Compound, Space group, System, Functional, Remark, Highest Γ-point phonon frequency [cm^-1], measured
AgAlO4Pb, I-4, -, MACE-MPA-0 (machine-learned potential), without LO-TO splitting, 772, -
SrCaNI, P-3m1, -, PBEsol, without LO-TO splitting, 437, -
As2GaIn3Sb2, Pmm2, -, LDA, without LO-TO splitting, 229, -
H6LiNa2Ni, Fm-3m, -, PBEsol, without LO-TO splitting, 1708, -
MnC18N5H16O4, P-1, "uniaxial [001] strain of +4.5%, laterally clamped", rVV10, without LO-TO splitting, 3114, -
As2La4TaTe, P2/m, -, PET-MAD-S 1.6 (machine-learned potential), without LO-TO splitting, 160, -
MnPd6Ta, P4/mmm, -, PET-OMat-S (machine-learned potential), without LO-TO splitting, 206, -
Cd5Cu4Mn, P4/mmm, -, PET-OMat-S (machine-learned potential), without LO-TO splitting, 179, -
FO4Rb3Se, I4/mcm, -, SevenNet-0 (machine-learned potential), without LO-TO splitting, 813, -
Mn2SiSnY, I4mm, -, MACE-MPA-0 (machine-learned potential), not the ground state; without LO-TO splitting, 299, -
Fe3In, Pm-3n, -, PET-OMat-S (machine-learned potential), without LO-TO splitting, 255, -
MoCrGaC, P-3m1, -, PBEsol, without LO-TO splitting, 696, -
Pb2SnZrO6, P4/mmm, -, MACE-MPA-0 (machine-learned potential), without LO-TO splitting, 710, -
Ir2LaZn2, I4/mmm, -, PBEsol, without LO-TO splitting, 241, -
AlIrSrZr, F-43m, -, MACE-MPA-0 (machine-learned potential), without LO-TO splitting, 258, -
C3MoNb4Ta, Cm, -, SevenNet-0 (machine-learned potential), without LO-TO splitting, 598, -
Ni2O8Ti3, C2/m, -, SevenNet-l3i5 (machine-learned potential), without LO-TO splitting, 661, -
Na2Li2TiS2O2, C2/m, -, MACE-MPA-0 (machine-learned potential), without LO-TO splitting, 537, -
Ag2AlBiO4, P2/m, -, PBEsol, without LO-TO splitting, 621, -
S, I4/mmm, P = 1 GPa, optPBE-vdW, without LO-TO splitting, 702, "S (Fddd) at ambient pressure: highest zone-centre phonon = 477 cm⁻¹ (the highest of the modes with A_g symmetry, below 20 K, by vibrational spectroscopy)"
Hg3Se5Zn2, Cm, -, Stillinger-Weber (force field), without LO-TO splitting, 313, -
Au2GdMg, Fm-3m, -, r2SCAN, without LO-TO splitting, 193, -
GeNa2Sn3Te6, C2/m, -, PET-OMAD-S (machine-learned potential), without LO-TO splitting, 170, -
F2H4K3Rb3, C2, -, PBEsol, without LO-TO splitting, 737, -
Ga10N8AsP, C222, -, PET-MAD-S 1.6 (machine-learned potential), without LO-TO splitting, 676, -
C6H18B3Cl6N3Pb3, R3c, -, HSE06+D3(BJ), without LO-TO splitting, 3576, -
MnScSi, P4/nmm, -, PBEsol, without LO-TO splitting, 382, -
Ga7P4As3, R3m, -, GFN1-xTB (tight binding), without LO-TO splitting, 338, -
CaGa2S4, I422, -, MACE-MPA-0 (machine-learned potential), without LO-TO splitting, 380, -
Co6W, I4/mmm, -, PET-OMat-S (machine-learned potential), without LO-TO splitting, 245, -
Na2HgSnCl6, R3, -, PBEsol, without LO-TO splitting, 232, -
MoSiZr, I4/mmm, -, PBEsol, without LO-TO splitting, 361, -